First-principles data

## Gd2SeO (R-3m)
SevenNet-l3i5 (machine-learned potential) results
V/N: 19.5 A^3/atom

## LiAsO3 (R3m)
SevenNet-l3i5+D3(BJ) (machine-learned potential) results
remark: doubtful: it relaxed to a cell whose proportions differ from the given one's by over 8%
V/N: 9.8 A^3/atom
lab value: LiAsO3 (R-3): volume 9.48 Å³/atom (diffraction)

## CdPbSeTe (P3m1)
DFT-PBE results
V/N: 37.6 A^3/atom

## Ge4SSeTe2 (C2/m)
DFT (LDA) results
V/N: 22.4 A^3/atom

## Ga2AlAs2Sb (Imm2)
DFT-PBEsol results
V/N: 24.9 A^3/atom

## CaHBr (P4/nmm)
r²SCAN+D3(BJ) results
V/N: 19.3 A^3/atom
lab value: volume 19.62 Å³/atom (diffraction)

## NbWTe4 (P-6m2), under uniaxial strain of -2% in the [1-100] direction
rev-vdW-DF2 results
V/N: 25.8 A^3/atom

## KFeF3 (P4/mmm)
PET-OMat-S (machine-learned potential) results
V/N: 14.7 A^3/atom
lab value: KFeF3 (Pm-3m): volume 13.98 Å³/atom (diffraction)

## Ga2NAs (R3m)
MACE-MPA-0 (machine-learned potential) results
V/N: 17.3 A^3/atom

## HfVS4 (P-3m1), -2% biaxial strain in the (0001) plane
PBE+D3(BJ) results
V/N: 18.4 A^3/atom

## half-Heusler ScPdSb (F-43m), +0.75% biaxial strain parallel to (110)
DFT-PBE results
V/N: 22.1 A^3/atom

## Pt5Pd3Si8 (Pm), P = 4.5 GPa
PET-OMAD-S (machine-learned potential) results
V/N: 14.4 A^3/atom

## Hg4S2TeSe (P-4m2), +1.2% biaxial strain parallel to (110)
CHGNet 0.3.0 (machine-learned potential) results
V/N: 30.2 A^3/atom

## Si6C5Ge (R3)
DFT-PBEsol results
V/N: 11.9 A^3/atom

## PdAuAl4 (R-3m)
DFT-PBE results
V/N: 18.0 A^3/atom

## YLuO3 (R32), +2% biaxial strain parallel to (11-20)
DFT-PBE results
V/N: 14.7 A^3/atom